Simulation summary

According to PET-OMat corrected by r2SCAN, by classical dynamics, Cu6 Fe2 S8 Sn1 (space group No. 115) (remark: an upper limit) has a logarithm of the copper tracer diffusion coefficient D* (or its upper limit) in the pristine crystal at 600 K of -8.46 log₁₀ of cm²/s and a log10 partial ionic conductivity of copper at 600 K with no defects introduced (DFT-corrected force-field MD, value or upper bound) of -3.69 S/cm.

According to HSE06, as a correction to r2SCAN+rVV10, the (111) surface of Ba2Ca2Cu2Ga2O6SeS (space group Pmma) (remark: about 0.5 eV less on a face of like energy; the crystal distorts in a learned potential) has an ionization potential from the HSE06 hybrid functional of 4.29 eV and a HSE06 electron affinity of the most stable surface of 2.45 eV.

According to GGA-PBEsol, Hg2 P1 Rh3 (space group No. 213) has a magnetic moment per atom of 0.00 μB/atom.

According to r2SCAN+rVV10, F6 Mg1 Sr2 (space group No. 139) has a shear modulus of 38 GPa and a Young's modulus of 98 GPa.

According to r²SCAN, Hf2 Ir1 Mn1(211) (space group No. 123) (spin-unpolarized) has a surface energy of 2.61 J m⁻².

At the r2SCAN+rVV10 level, Ba1 Ir1 Sb2(110) (space group No. 63) shows a surface energy of 0.86 J m⁻².

At the r²SCAN level, Al1 Au1 Pt2 (space group No. 140) shows a ΔHf of -0.59 eV per atom.

According to r²SCAN, Ti12Mo4N15 (space group P4/mmm) has a magnetic moment per atom of 0.00 μB/atom.

According to r2SCAN+rVV10, As2 Sb4 Se1 Te2 (space group No. 164) has a magnetic moment per atom of 0.00 μB/atom.

According to r²SCAN, a neutral O-site vacancy in Ag6 Ga7 O14 (space group No. 148) (O-rich) has an E_form of 1.27 eV.

At the HSE level, Au1 O3 V1 (space group No. 74) shows a calculated Eg of 1.57 eV.

At the HSE level, As4 B2 Be1 Si1 (space group No. 82) shows a calculated Eg (direct) of 1.60 eV and a calculated band gap with SOC of 1.35 eV.

According to r2SCAN+U, Ni5O8 (space group P3121) has a ΔHf of -0.87 eV per atom.

At the r²SCAN level, Ag3Nb4O12 (space group R3) shows a cell volume per atom of 12.5 A^3/atom.

According to r²SCAN, Ba6 Nb4 O19 Ti4 (space group No. 8) has a bulk modulus of 133 GPa.

When AgGaO2 (R-3m) is measured, the band gap is 2.38 eV (α, delafossite). When AgGaO2 (Pna21) is measured, the band gap is 2.2 eV (powder). According to HSE06+D3, α-AgGaO2 (space group No. 166) has a calculated Eg (direct) of 3.59 eV, a calculated band gap with SOC of 2.10 eV, a volumetric mass density of 7.43 g/cm³ and a formation energy ΔEcp relative to the most competing phases of -44 meV/atom.

According to r²SCAN, the (110) surface of Ac3O3(BO3) (space group Cmc21) has a surface energy of 0.63 J m⁻².

Measurements on MoO3 (Pnma) find a volume of 12.69 Å³/atom (diffraction). At the r2SCAN+U level, MoO3 (space group P213) shows a cell volume per atom of 17.2 A^3/atom.

At the r2SCAN+U+rVV10 level, O2 Sr1(001) (space group No. 139) shows a surface energy of 0.47 J m⁻².

At the r²SCAN level, the (100) surface of NiAlSi (space group F-43m) (no spin) shows a workfunction of 4.16 eV.

At the HSE level, I4 K6 Pd1 (space group No. 167) shows a calculated Eg of 1.73 eV.

According to HSE, Ag1 Al1 Te4 Zn2 (space group No. 121) has a calculated Eg (direct) of 2.08 eV.

At the HSEsol level, K6Si2H5S4F (space group P21) shows a ΔHf of -0.99 eV per atom.

According to HSE, Ag1 O12 Sr4 Ta3 (space group No. 14) has a calculated Eg of 2.33 eV.

According to DFT-LDA, Ba3 O4 Ra1(110) (space group No. 221) has a surface energy of 0.58 J m⁻².

According to r2SCAN+rVV10, Hf1 K2 Mg1 S4 (space group No. 121) has a volumetric mass density of 3.46 g/cm³, a formation energy ΔEcp relative to the most competing phases of 101 meV/atom and a crystal binding energy relative to isolated atoms of 4.46 eV per atom.

At the r2SCAN+rVV10 level, Li1 Pd2 Sc1 Te2 (space group No. 166) shows a magnetic moment per atom of 0.00 μB/atom.

At the r²SCAN level, As2 C16 Ge6 Ta9 Ti11(0001) (space group No. 166) (slab: large) shows a fluorine adsorption energy calculated with the r²SCAN functional of -0.56 eV.

According to r²SCAN, O in an interstitial position in B2 HfCo (space group No. 221) has a binding energy of a single interstitial O atom of 3.76 eV, a change in cell volume induced by one extra oxygen atom of 4.9 Å³ and a Δμ_tot of the cell upon incorporation of a single O atom of 0.17 μ_B.

According to r²SCAN, Co1 Ga2 Rh1 (space group No. 225) (spin-unpolarized) has a shear modulus of 74.3 GPa and a Young's modulus of 199 GPa.

At the r²SCAN level, Ge1 N2 Ti4(131) (space group No. 63) shows a surface energy of 1.90 J m⁻².

At the r²SCAN level, the (2-1-13) surface of Li3Ag2AuGa6O12 (space group P-31m) (remark: may be polar) shows a surface energy of 1.13 J m⁻².